With DFT-r2SCAN, we obtain for Ag₂BeO₄Si in I-4, no. 82 a m_h* (harmonic average over directions) of 2.809 m0.

With DFT-PBEsol, we obtain for Ca2GaSbO6 in C2/m a formation energy from the elements of -2.31 eV per atom.

Calculations on HfMo₂Si₆ in C222, no. 21 with HSEsol yield a calculated energy gap of 0.00 eV.

Calculations on TaW₅ in Cmmm, no. 65 with vdW-DF3-opt2 yield a volume per atom of 16.1 A^3/atom.

Calculations on Al₂Ga₂N₃P in Cm, no. 8 with DFT-r2SCAN yield a volume per atom of 12.9 A^3/atom.

With MACE-MPA-0 (machine-learned potential), we obtain for N₂V₃ in R-3c, no. 167 a Hill shear modulus of 104.3 GPa, a Hill Young's modulus E_H of 275.6 GPa, an elastic stiffness coefficient c11 of 390.8 GPa, an elastic stiffness coefficient c12 of 185.9 GPa, an elastic stiffness coefficient c13 of 206.9 GPa and an elastic stiffness coefficient c33 of 333.8 GPa.

With DFT-PBEsol, we obtain for AcScTeO6 in P312 (-1% uniaxial strain along [0001]) a lowest zone-center optical phonon frequency (negative if imaginary) of 85.84 cm^-1.

With DFT-r2SCAN, we obtain for Ga3B2As4Sb in R3m a density of 5.410 g cm⁻³, a mean nearest-neighbour distance of 2.249 Å, a unit cell dimension a of 3.828 Å, a cell length c of 47.32 Å and a B-site bond length averaged over the 4 nearest neighbours of 2.257 Å.

With DFT-PBEsol, we obtain for Be₂CdSe₃ in Cc, no. 9 an average high-frequency dielectric constant of 6.725 and a long-wavelength refractive index n_∞ averaged over polarisation directions of 2.593.

With DFT-HSE06, we obtain for CsHgNaS₂ in I-4m2, no. 119 a lowest zone-center optical phonon frequency (negative if imaginary) of 34.41 cm^-1.

With SOGGA, we obtain for Al4NP2Sb in P-4m2 (+1.6% biaxial strain in the (110) plane) (remark: without LO-TO splitting) a highest phonon wavenumber at q = 0 (without LO–TO splitting) of 466 cm^-1.

Calculations on Ag₂IrMg₆ in P-3m1, no. 164 (on the lattice of Mg6IrRh2) with AM05 yield a DOS within ~0.2 eV of E_F of 0.346 states/eV per atom.

With DFT-r2SCAN, we obtain for As₂Ga₄InP₃ in R3m, no. 160 (+0.5% uniaxial strain along [11-20]) a volume per atom of 22.4 A^3/atom.

With DFT-PBEsol, we obtain for AlCdCrF₆ in P312, no. 149 (remark: doubtful: it relaxed to a cell whose proportions differ from the given one's by over 8%) a lowest zone-center optical phonon frequency (negative if imaginary) of -54.35 cm^-1.

In experiments on CrSi2 (P6222) at ambient pressure, the thermal conductivity is 6.28 W/(m K), the thermal conductivity is 10.5 W/(m K) (single crystal, in the basal plane, 300 K, less the electrons' part) and the thermal conductivity is 14.5 W/(m K) (single crystal, along c, 300 K, less the electrons' part). Calculations on C40 chromium disilicide (at 10 GPa) with DFT-PBEsol yield a lowest zone-center optical phonon frequency (negative if imaginary) of 210.4 cm^-1, a κ_l,avg (300 K) of 32.82 W/(m K), a basal-plane (⊥ c) lattice thermal conductivity at T = 300 K of 30.23 W/(m K), a c-axis κ_lat at 300 K of 38.00 W/(m K) and a mean κ_lat of the monoisotopic crystal at T = 300 K of 34.95 W/(m K).

Calculations on Ca2PtNiGe2 in P-4m2 with DFT-HSE06 yield a lowest zone-center optical phonon frequency (negative if imaginary) of 37.78 cm^-1.

Calculations on LaRhRu in Imma, no. 74 with DFT-r2SCAN yield a volume per atom of 18.9 A^3/atom.

With PBEsol+DMFT, we obtain for Ga₃Ir₂Ti₃ in P-62m, no. 189 a largest local d moment surviving at long times in the paramagnet of 0.070 μ_B, a largest instantaneous d-shell moment m_inst of 1.576 μ_B and a quasiparticle mass renormalization of 1.111.

With DFT-r2SCAN, we obtain for Ga₅InP₃Sb₃ in P3m1, no. 156 (on the lattice of InAl5P3Sb3) (remark: without LO-TO splitting) a highest phonon wavenumber at q = 0 (without LO–TO splitting) of 350 cm^-1.

Calculations on Au₂MgSc in P6₃/mmc, no. 194 with HSE12 yield a calculated energy gap of 0.00 eV.

With DFT-HSE06, we obtain for TaNb2W2Ti in Cmmm a lowest zone-center optical phonon frequency (negative if imaginary) of -40.68 cm^-1.

With DFT-PBEsol, we obtain for indium(I) tetrafluoroborate in I-42m, no. 121 a calculated E_g^dir of 4.429 eV.

With DFT-PBEsol, we obtain for HfZrRh2As2 in R3m (on the lattice of HfZrRh2Sb2) (remark: doubtful: the gap is so narrow that the bands may be crossed or inverted) a calculated energy gap of 0.13 eV.

Calculations on Hf₃Si₂ in P4/mbm, no. 127 (-0.5% biaxial strain in the (001) plane) with DFT-HSE06 yield a volume per atom of 17.9 A^3/atom.